First-principles data

cubic Co2MgO4 [#227] / DSH / calculated Eg 5.9 eV
monoclinic NiPd2Si4 [#12], ε_[100] = +1.6%, uniaxial / mTASK / DOS within ~0.2 eV of EF 0.295 states/eV per atom
SnPt3S8 [C2/m], +2.4% biaxial strain in the (100) plane / r²SCAN+rVV10 / distance from Pt to its farthest first-shell neighbor 2.421 Å / out-of-plane strain normal to (100) -4.223 %
monoclinic Cu2MgSiTe3S [#7] / PBEsol+D3(BJ) (remark: doubtful) / hole effective mass mh* harmonically averaged over directions 0.421 m0
tetragonal CuKPS4 [#82] / DFT-PBEsol / atomic volume 25 Å^3/atom
monoclinic ordered Ca0.5Sr0.5O2 [#12], pressure: 12 GPa / WC / calculated minimum direct band gap 2.613 eV
monoclinic ZnSnMg2O4 [#10], pressure: 4 GPa / SCAN / CBM effective mass 0.45 m0
tetragonal Cu2CoMnTe4 [#111] / DFT-r2SCAN / formation energy per atom -0.2 eV/atom
monoclinic Se2S [#4], biaxially strained by -2.4% in the (001) plane / r²SCAN+D3(BJ) (remark: doubtful: it relaxed to a cell whose proportions differ from the given one's by over 8%) / calculated minimum direct band gap 1.527 eV
orthorhombic Co6Ru5Mn [#65], using the MnFe5Co6 cell parameters / DFT-PBEsol / DOS within ~0.4 eV of EF 1.333 states/eV per atom / spin polarisation near the Fermi level 1.77 % / highest spin magnetic moment among all atomic sites 0.888 μB
triclinic BiPTe2S4 [#1] / TASK / CBM effective mass 1.01 m0
tetragonal Sb4GaAs5 [#82], using the In4GaAs5 cell parameters / DFT (LDA) / DOS within ~0.2 eV of EF 0.523 states/eV per atom
tetragonal GaCs2H4F [#123], using the Cs2AlH4F cell parameters / DFT-HSE06 / average nearest-neighbor distance ⟨dNN⟩ 2.095 Å / average Ga-site bond length (6 nearest neighbors) 1.816 Å
Cu3AsS4 [I-42m], -2.4% biaxial strain in the (100) plane / PET-OMAD-S (machine-learned potential) / atomic volume 17 Å^3/atom; vs experimental value: unstrained Cu3AsS4 (Pmn21): volume 18.27 Å³/atom (diffraction)
Zr3ZnIn2 [P4/mmm] / PET-MAD-S 1.6 (machine-learned potential) / frequency of the lowest Γ-point optical mode (negative values denote imaginary frequencies) 69.47 1/cm
monoclinic Co7Nb2 [#12], pressure: 10 GPa / DFT-PBEsol / net spin moment 0.5 μ_B/atom
trigonal CaSbAsO6 [#149] / revTPSS (remark: doubtful) / hole effective mass mh* harmonically averaged over directions 3.732 m0
AuAlSe2 [R-3m] / rev-vdW-DF2 / incompressibility 62 GPa
monoclinic InAl7Ir2Ba2 [#10] / mBEEF (remark: doubtful) / DOS within ~0.4 eV of EF 0.302 states/eV per atom
orthorhombic BaSiO3, biaxially strained by -2.4% in the (100) plane / DFT-r2SCAN / CBM effective mass 0.43 m0
Li4Cu3 [I4/mmm] / DFT-r2SCAN / formation energy per atom 0.0 eV/atom
tetragonal CoRu3MoTi3 [#99] / DFT-PBEsol / net spin moment 0.2 μ_B/atom
orthorhombic ThOF2 [#59] / DFT-r2SCAN / crystal density 9.394 g/cm3 / average nearest-neighbor distance ⟨dNN⟩ 2.390 Å / unit-cell edge length a 3.915 Å / lattice parameter b 4.706 Å / unit-cell edge length c 5.488 Å / average O-site bond length (16 nearest neighbors) 2.873 Å; vs experimental value: ThOF2 (phase not stated): density 9.1 g/cm³
cubic InSc3 [#221] / DFT-r2SCAN / DOS within ~0.2 eV of EF 1.861 states/eV per atom / mean magnitude of the group velocity on the Fermi surface 1.806 10⁵ m/s / Voigt–Reuss–Hill shear modulus 33.64 GPa / VRH Young's modulus 85.83 GPa / second-order elastic constant C11 93.89 GPa / second-order elastic constant C12 48.66 GPa
tetragonal RuTa [#123], biaxially strained by +1% in the (100) plane / TM / atomic volume 16 Å^3/atom; vs experimental value: unstrained RuTa (P4/mmm): volume 15.37 Å³/atom (diffraction)
orthorhombic ordered CdS0.25Se0.75 [#65] / DFT-HSE06 / calculated minimum direct band gap 0.466 eV
triclinic C7H10O5 [#1] / DFT-r2SCAN (remark: doubtful) / hole effective mass mh* harmonically averaged over directions 6.993 m0
tetragonal Cr5B3 [#140] / r²SCAN+rVV10 / DOS within ~0.4 eV of EF 0.747 states/eV per atom
AgCNS [C2/c] / DFT-r2SCAN / calculated minimum direct band gap 2.973 eV
monoclinic BeSnPBi [#9] / DFT-r2SCAN / incompressibility 59 GPa
trirutile-type Ta2NiO6 / DFT-r2SCAN / highest spin magnetic moment among all atomic sites 1.676 μB / median optical excitation energy 6.809 eV; vs experimental value: ordered moment 1.6 μB (for Ni, 1.5 K, neutron powder diffraction)
cubic BiRuBa2O6 [#225] / MACE-MPA-0 (machine-learned potential) (remark: not the ground state) / Voigt–Reuss–Hill shear modulus 47.66 GPa / VRH Young's modulus 126.7 GPa / second-order elastic constant C11 222.2 GPa / second-order elastic constant C12 74.88 GPa / second-order elastic constant C44 35.35 GPa / Poisson's ratio from the Hill-averaged bulk and shear moduli 0.330